[DFT-r2SCAN] RbBSe3 in P21/c, (0 0 1) surface, d_slab = 11.9 Å: ionization energy = 4.9 eV
[HSE03] ordered Hf0.25Zr0.25Ti0.5O2 in Imm2, (1 0 0) surface, d_slab = 10.1 Å: ionization energy = 7.9 eV
[DFT-PBE] cotunnite-type CaH2 in Pnma, (0 1 0) surface, d_slab = 5.3 Å: ionization energy = 4.4 eV
[optB86b-vdW] Ga2AlAs3 in P3m1, (11-20) surface, 10.0 Å film: ionization energy = 5.2 eV
[DFT-r2SCAN] AgTaO3 in R-3c, (11-20) surface, d_slab = 10.9 Å: ionization energy = 5.7 eV
[DFT-PBEsol] MnNiCl4, nanosheet: ionization energy = 5.9 eV
[DFT-PBE] rocksalt SnSe in Fm-3m, (1 1 0) surface, d_slab = 4.2 Å: ionization energy = 4.7 eV; vs measured: SnSe (orthorhombic (GeS-type, Pnma)): ionisation energy = 4.92 eV ((100) face, XPS secondary cut-off)
[PBE0@PBE] low cristobalite (SiO2), (0 0 1) surface, d_slab = 7.1 Å: ionization energy = 9.9 eV; vs measured: SiO2 (amorphous): ionisation energy = 9.4 eV
[DFT (LDA)] PbBr2 in P3m1, nanosheet, 1 ML: ionization energy = 7.4 eV
[rev-vdW-DF2] alpha-Hg2MoO4 in C2/c, nanosheet, 2 layers thick: ionization energy = 7.1 eV
[PBE+D3(BJ)] HfZr2Se6 in R-3, nanosheet, 1 ML: ionization energy = 5.5 eV
[revPBE] ordered WS1.5Se0.5, neutral antisite Se on the S sublattice (site 3 of 3) in a sheet, 36-atom supercell (remark: doubtful): ionization energy = 5.1 eV
[rev-vdW-DF2] ordered Hf0.5Zr0.5O2 in C2/m, nanosheet, 1 ML: ionization energy = 8.2 eV
[DFT-PBE] 4H-SnS2 in P63mc, nanosheet, 2 layers thick: ionization energy = 7.0 eV; vs measured: SnS2 (P-3m1): ionisation energy = 6.44 eV (single crystal, 300 K, slight surface contamination, possible band bending, XPS)
[PBE+D3(BJ)] clinopyroxene MgGeO3 in C2/c, (001) surface, 7.7 Å film: ionization energy = 6.5 eV
[DFT-PBE] TlInP2 in R3m, (11-20) surface, d_slab = 8.5 Å: ionization energy = 5.1 eV
[HSE06@PBE] orthorhombic MgSiN2, (0 1 0) surface, d_slab = 13.0 Å: ionization energy = 6.4 eV
[DFT-r2SCAN] ordered Ge0.5Si0.5O2 in C2221, (1 1 0) surface, d_slab = 10.0 Å: ionization energy = 8.4 eV
[rVV10] WMoO6 in Pmn21, sheet, 3 layers (remark: doubtful): ionization energy = 8.2 eV
[MS2] CsRbSiBrI5 in Imm2, (0 1 0) surface, d_slab = 15.9 Å: ionization energy = 5.8 eV
[HSE06@PBE] AlSe in C2/m, nanosheet, 2 layers thick: ionization energy = 5.4 eV
[RPBE+D3] R8 Sn, (11-20) surface, hydrogen-terminated film, 12.7 Å thick: ionization energy = 4.1 eV
[HSE03] tetragonal SrTiO3 in I4/mcm, (1 0 0) surface, d_slab = 5.6 Å: ionization energy = 6.3 eV; vs measured: SrTiO3 (cubic perovskite, Pm-3m): ionisation energy = 7.5 eV ((001) face, photoelectron spectroscopy)
[DFT-PBEsol] ordered GeTe0.75Se0.25, nanosheet: ionization energy = 4.2 eV
[DFT-PBE] InGa2Sb3 in Imm2, (100) surface, 6.6 Å film: ionization energy = 4.4 eV
[PW91] ordered Sn0.125Si0.875 in Cmm2, (0 1 0) surface, hydrogen-terminated film, 19.0 Å thick: ionization energy = 4.3 eV
[DFT-PBE] RbScO2 in P63/mmc, (11-20) surface, d_slab = 8.2 Å: ionization energy = 2.9 eV
[DFT-PBE] KHS in P21/m, (0 1 0) surface, d_slab = 4.9 Å: ionization energy = 5.0 eV
[DFT-PBE] 3C-SiC in F-43m, (110) surface, 10.8 Å film, hydrogen-capped: ionization energy = 5.1 eV
[r²SCAN+rVV10] CdCl2 in P-4m2, nanosheet, 5 layers thick: ionization energy = 8.1 eV
[r²SCAN+rVV10] ordered In0.5Ga0.5Se in Cm, nanosheet, 3 layers thick (remark: doubtful): ionization energy = 5.4 eV
[DFT-PBEsol] ordered Mg0.5Zn0.5O in P3m1, (11-20) surface, d_slab = 6.5 Å: ionization energy = 5.8 eV